Simulation summary

Calculations on tin sulfide (Sn4S5) [I4/m, #87] (under biaxial strain of +2.4% in the (110) plane) with vdW-DF3-opt2 yield a N(E) within ~0.2 eV of E_F of 0.461 states/eV per atom, a strain energy per atom of 6.849 meV per atom and an avg. in-plane stress (+ = tension) of 1.904 GPa.
With HSE06, we obtain for MgNi [R-3m] a N(E) within ~0.2 eV of E_F of 0.492 states/eV per atom.
With HSE06, we obtain for CuZn2Ga intermetallic [Pmm2, #25] a N(E) within ~0.2 eV of E_F of 0.199 states/eV per atom and an avg. Fermi velocity v_F of 11.16 10⁵ m/s.
With PBEsol, we obtain for C2PbSi5 [Amm2, #38] a N(E) within ~0.2 eV of E_F of 0.208 states/eV per atom.
With r2SCAN, we obtain for ordered Sc2In0.5Al0.5 [P-6m2, #187] (strained +1.5% in shear between [0001] and [1-100]) a N(E) within ~0.2 eV of E_F of 1.259 states/eV per atom, a strain energy per atom of 0.772 meV per atom and a shear stress σ_s of 0.746 GPa.
Calculations on Li4NiZn3 intermetallic [P4/mmm, #123] with HSE06 yield a N(E) within ~0.2 eV of E_F of 0.305 states/eV per atom.
With revTPSS, we obtain for Cu2GeSiSr2 [P4mm, #99] a N(E) within ~0.2 eV of E_F of 0.486 states/eV per atom.
Calculations on vanadium gallium aluminum nitride (V4GaAlN2) [P-6m2, #187] with r2SCAN yield a N(E) within ~0.2 eV of E_F of 0.706 states/eV per atom.
Calculations on MgCdHgCuO4 [Cm] with LDA yield a N(E) within ~0.2 eV of E_F of 0.541 states/eV per atom and a largest local spin magnetic moment μ_spin of 0.000 μ_B.
With PBEsol, we obtain for Y2TiRh3 intermetallic [P4/mmm, #123] a N(E) within ~0.2 eV of E_F of 0.677 states/eV per atom, a G_VRH of 42.30 GPa, an isotropic Young's modulus in the Voigt–Reuss–Hill (VRH) scheme of 115.2 GPa, a C11 of 199.2 GPa, a C12 of 102.2 GPa and a C13 of 111.7 GPa.
Calculations on Hf2GaBi3 [P-4m2] with r2SCAN+rVV10 yield a N(E) within ~0.2 eV of E_F of 0.418 states/eV per atom.
Calculations on barium lanthanum telluride (BaLaTe2) [R-3m, #166] with HISS+SOC yield a N(E) within ~0.2 eV of E_F of 0.422 states/eV per atom and an avg. Fermi velocity v_F of 6.131 10⁵ m/s.
Calculations on RhCuGa2 intermetallic [I-4m2, #119] (keeping the CoCuGa2 lattice) with SCAN+rVV10 yield a N(E) within ~0.2 eV of E_F of 0.212 states/eV per atom and an avg. Fermi velocity v_F of 8.703 10⁵ m/s.
With r2SCAN, we obtain for ZrRuRhGa intermetallic [F-43m, #216] (strained +3.38% in shear between [110] and [001]) a N(E) within ~0.2 eV of E_F of 0.086 states/eV per atom, a strain energy per atom of 5.355 meV per atom and a shear stress σ_s of 3.284 GPa.
With vdW-DF-cx, we obtain for Hf2Al [P63/mmc] (on the lattice of Nb2Al) a N(E) within ~0.2 eV of E_F of 0.770 states/eV per atom.
Calculations on BePb2S3 [Immm] with PBEsol yield a N(E) within ~0.2 eV of E_F of 0.128 states/eV per atom.
Calculations on Y2ZnAl intermetallic [P4/mmm, #123] with optB88-vdW yield a N(E) within ~0.2 eV of E_F of 0.632 states/eV per atom and an avg. Fermi velocity v_F of 3.308 10⁵ m/s.
Calculations on Gd3ScC [Pm-3m] with r2SCAN yield a N(E) within ~0.2 eV of E_F of 1.072 states/eV per atom, a spin polarization ratio near the Fermi energy of 36.56 %, a G_VRH of 32.03 GPa, an isotropic Young's modulus in the Voigt–Reuss–Hill (VRH) scheme of 82.23 GPa, a C11 of 114.2 GPa and a C12 of 37.88 GPa.
Calculations on Fe3Al [Fm-3m] (+2% biaxial strain in the (001) plane) with SCAN yield a N(E) within ~0.2 eV of E_F of 0.585 states/eV per atom, an avg. Fermi velocity v_F of 4.078 10⁵ m/s, a spin polarization ratio near the Fermi energy of -38.41 %, a largest local spin magnetic moment μ_spin of 2.506 μ_B, a strain energy per atom of -14.63 meV per atom and an avg. in-plane stress (+ = tension) of -3.149 GPa. Experiment gives unstrained Fe3Al (DO3, Fm-3m) an ordered moment of 2.16 μB (for Fe, 298 K, Fe_II site (8 Fe neighbours), spin moment, neutron diffraction).
With LDA (VWN), we obtain for TaP [Pnma] a N(E) within ~0.2 eV of E_F of 0.324 states/eV per atom.
With PBEsol, we obtain for TaNi4Al5 intermetallic [P4/mmm, #123] a N(E) within ~0.2 eV of E_F of 0.384 states/eV per atom, a G_VRH of 87.32 GPa, an isotropic Young's modulus in the Voigt–Reuss–Hill (VRH) scheme of 224.1 GPa, a C11 of 268.8 GPa, a C12 of 114.8 GPa and a C13 of 140.6 GPa.
Calculations on lanthanum indium oxide (La3InO) [P4/mmm, #123] with r2SCAN yield a N(E) within ~0.2 eV of E_F of 0.815 states/eV per atom, a direction-averaged Drude plasma frequency of 4.149 eV, an unscreened plasma energy in the basal plane of 4.495 eV, an ω_p ∥ c of 3.351 eV, a directionally averaged resistivity–mean free path product of 13.65 10⁻¹⁶ Ω m² and a (ρλ)_ab of 11.45 10⁻¹⁶ Ω m².
Calculations on GdPd2In intermetallic [Fm-3m, #225] (under biaxial strain of +2% in the (001) plane) with PBEsol+U+SOC yield a N(E) within ~0.2 eV of E_F of 0.589 states/eV per atom, a largest local spin magnetic moment μ_spin of 6.883 μ_B and a maximum absolute m_orb over all atomic sites of 0.003 μ_B.
With PBEsol, we obtain for CoSi (cobalt monosilicide) [Pnma, #62] (under biaxial strain of +2.4% in the (001) plane) a N(E) within ~0.2 eV of E_F of 0.735 states/eV per atom, a strain energy per atom of 13.74 meV per atom and an avg. in-plane stress (+ = tension) of 7.733 GPa.
Calculations on TiTaMo2 intermetallic [F-43m, #216] with vdW-DF2 yield a N(E) within ~0.2 eV of E_F of 1.104 states/eV per atom and an avg. Fermi velocity v_F of 5.134 10⁵ m/s.
With GFN1-xTB (tight binding), we obtain for CGe3Si2 [Imm2, #44] (+1% equibiaxial strain in (001), other strain components zero) a N(E) within ~0.2 eV of E_F of 0.026 states/eV per atom, a strain energy per atom of 2.355 meV per atom and an avg. in-plane stress (+ = tension) of 1.932 GPa.
Calculations on zinc nickel silicide (Zn2Ni3Si) [R-3m, #166] with r2SCAN+rVV10 yield a N(E) within ~0.2 eV of E_F of 0.331 states/eV per atom.
With TASK, we obtain for SrZnSn intermetallic [P63/mmc, #194] a N(E) within ~0.2 eV of E_F of 0.136 states/eV per atom.
Calculations on Y2Au2Ga [Cmmm] with rev-vdW-DF2 yield a N(E) within ~0.2 eV of E_F of 0.624 states/eV per atom.
With r2SCAN+SOC, we obtain for AlB2P4Sb [Pm, #6] a N(E) within ~0.2 eV of E_F of 0.144 states/eV per atom.
With PBEsol, we obtain for Ca3InN [Pm-3m] a N(E) within ~0.2 eV of E_F of 0.689 states/eV per atom, a direction-averaged Drude plasma frequency of 3.561 eV and a directionally averaged resistivity–mean free path product of 16.82 10⁻¹⁶ Ω m².
With rMGGAC, we obtain for CuAl2-type iron digermanide (at 3 gigapascals) a N(E) within ~0.2 eV of E_F of 0.371 states/eV per atom, a spin polarization ratio near the Fermi energy of -9.92 % and a largest local spin magnetic moment μ_spin of 2.028 μ_B. In experiments on FeGe2 (I4/mcm) at ambient pressure, the ordered moment is 1.2 μB (for Fe).